## wurtzite ZnO (P63mc), at 2 GPa
DFT (PBE) results
volume per atom: 12.2 A^3/atom
measured: ZnO (P63mc) at ambient pressure: volume = 11.80 Å³/atom (diffraction)

## rhombohedral ZrNCl (R$\bar{3}$m, #166)
PET-OMat-S+D3(BJ) (machine-learned potential) results
volume per atom: 17.1 A^3/atom
measured: volume = 17.29 Å³/atom (diffraction)

## zinc-blende CdTe
DFT (r2SCAN) results
volume per atom: 35.3 A^3/atom
measured: volume = 34.01 Å³/atom (diffraction)

## trigonal SrMg$_2$As$_2$ (strontium magnesium arsenide) (P$\bar{3}$m1, #164)
r2SCAN+D4 results
volume per atom: 24.8 A^3/atom

## tetragonal CaRu$_2$P$_2$ (calcium ruthenium phosphide) (I4/mmm, #139)
DFT (r2SCAN) results
volume per atom: 16.1 A^3/atom

## B2 CoGa (Pm-3m)
DFT-LDA results
volume per atom: 11.2 A^3/atom
measured: volume = 11.98 Å³/atom (diffraction)

## tetragonal AlB$_2$N$_2$P (I$\bar{4}$m2, #119), biaxially strained by -2.4% in the (001) plane
DFT-LDA results
volume per atom: 8.8 A^3/atom

## hcp Hf (P63/mmc), +1% biaxial strain in the (0001) plane
DFT (PBE) results
volume per atom: 22.9 A^3/atom
measured: unstrained Hf (P63/mmc): volume = 22.38 Å³/atom (diffraction)